HSE06@PBE predicts that ordered MoS0.25Se1.75 (P3m1, No. 156) (under biaxial strain of -1.5% in the (0001) plane, other dimensions fixed) has a theoretical smallest valence-to-conduction band gap at the same k-point of 1.782 eV.

HSE03 gives MgSr2TeO6 (P4/mmm, No. 123) (under 4 GPa pressure) a theoretical smallest valence-to-conduction band gap at the same k-point of 0.606 eV.

GW (G0W0@PBEsol) predicts that ordered Sc0.5Al0.5N (P3m1, No. 156) (under 12 GPa pressure) has a theoretical smallest valence-to-conduction band gap at the same k-point of 4.734 eV.

HSE06@PBE gives BaMg2Bi2 (P-3m1, No. 164) (uniaxial strain ε = -1.2% along [0001]) a theoretical smallest valence-to-conduction band gap at the same k-point of 1.314 eV.

rev-vdW-DF2 predicts that Ge2SSe (P21/m) (+3.6% biaxial strain in the (001) plane) has a theoretical smallest valence-to-conduction band gap at the same k-point of 1.093 eV. In the lab, unstrained Ge2SSe (alloy, Pnma) shows a smallest direct gap of 1.38 eV (polarised absorption and photoreflectance).

revTPSS gives Cd3SiGe2N6 (C2/m) a theoretical smallest valence-to-conduction band gap at the same k-point of 1.296 eV.

HSE06@PBE gives InAlO3 (Imma) (on the lattice of LaAlO3) a theoretical smallest valence-to-conduction band gap at the same k-point of 2.752 eV.

WC gives Sn3As4 (P-43m, No. 215) a theoretical smallest valence-to-conduction band gap at the same k-point of 0.686 eV.